| crystal | symmetry | case | theory | remark | highest phonon wavenumber at q = 0 (without LO–TO splitting) [cm^-1] | observed |
|---|---|---|---|---|---|---|
| Ge2STe3 | #8 | under biaxial strain of -0.8% in the (001) plane | r²SCAN+D3(BJ) | without LO-TO splitting | 384 | - |
| Hf2NbV5S12 | P1 | +3.6% biaxial strain in the (001) plane, other dimensions held | r2SCAN | without LO-TO splitting | 409 | - |
| Cu2MgSiSe4 | #31 | under +4.5% shear between [010] and [100] | PBEsol | without LO-TO splitting | 409 | - |
| CuBC4N4 | P-43m | +1.2% biaxial strain in the (111) plane | r²SCAN+D3(BJ) | without LO-TO splitting | 2318 | - |
| PbTi3B | #221 | - | PBEsol | without LO-TO splitting | 666 | - |
| GaZn2LiSe4 | #121 | - | vdW-DF2 | without LO-TO splitting | 330 | - |
| Ru3W | #123 | - | rev-vdW-DF2 | without LO-TO splitting | 210 | - |
| Pb5S4Te | #166 | under biaxial strain of +2% in the (11-20) plane | PET-OMat-S (machine-learned potential) | without LO-TO splitting | 219 | - |
| A-type Gd2O3 | - | under +1.12% shear between [1-100] and [0001] | PBEsol | without LO-TO splitting | 473 | unstrained Gd2O3 (Ia-3): highest zone-centre phonon = 569 cm⁻¹ (powder, Raman) |
| Cd3HgTe4 | R3m | - | PBEsol | without LO-TO splitting | 155 | - |
| fluorite CdF2 | - | uniaxially strained by -2.25% along [111] | r2SCAN | without LO-TO splitting | 318 | unstrained CdF2 (Fm-3m): highest zone-centre phonon = 315 cm⁻¹ (300 K, Raman scattering) |
| Co4W2NbZrTa4 | #38 | - | PET-OMAD-S (machine-learned potential) | without LO-TO splitting | 298 | - |
| Hf2TiN3 | Immm | - | r2SCAN | without LO-TO splitting | 577 | - |
| GaZn2Lu3 | #123 | - | PBEsol | without LO-TO splitting | 149 | - |
| ZnCoMn2 | #99 | at a pressure of 2.5 GPa | HSE06 | without LO-TO splitting | 248 | - |
| ZnHgS2 | #156 | - | Stillinger-Weber (force field) | without LO-TO splitting | 451 | - |
| α-PtTi | - | under +3.38% shear between [100] and [010] | MEAM (force field) | without LO-TO splitting | 304 | - |
| Na3N | Pm-3m | - | PBEsol | without LO-TO splitting | 382 | - |
| RhIrMo2 | #65 | - | PET-OMat-S (machine-learned potential) | without LO-TO splitting | 213 | - |
| Ti2Cu | P21/m | - | PET-MAD-S 1.6 (machine-learned potential) | doubtful; without LO-TO splitting | 262 | - |
| AlGaIn3P5 | #160 | - | r2SCAN | without LO-TO splitting | 446 | - |
| BeCs2O2 | #139 | - | PBEsol | without LO-TO splitting | 1406 | - |
| Sn2CsF5 | #139 | keeping the CsPb2F5 lattice | PBEsol | without LO-TO splitting | 305 | - |
| SnPtLa | #187 | under biaxial strain of -1.2% in the (11-20) plane | r2SCAN | without LO-TO splitting | 175 | - |
| Cs4BeSb2 | R-3m | on the lattice of Cs4BeAs2 | r2SCAN | without LO-TO splitting | 789 | - |
| Na2LiOCl | P4/mmm | - | PBEsol | without LO-TO splitting | 675 | - |
| PbMnF6 | R-3 | - | HSE06 | without LO-TO splitting | 615 | - |
| Bi2Cd2RbCs | #99 | - | PBEsol | without LO-TO splitting | 123 | - |
| PdNiO2 | R-3m | -0.5% biaxial strain in the (0001) plane | PBEsol | without LO-TO splitting | 624 | - |
| ZnAgCaSi2 | #119 | - | HSEsol | without LO-TO splitting | 474 | - |
| Ga3NO3 | #166 | - | r2SCAN | without LO-TO splitting | 788 | - |
| WGe | P213 | -4.5% uniaxial strain along [111], other dimensions held | SevenNet-l3i5 (machine-learned potential) | without LO-TO splitting | 266 | - |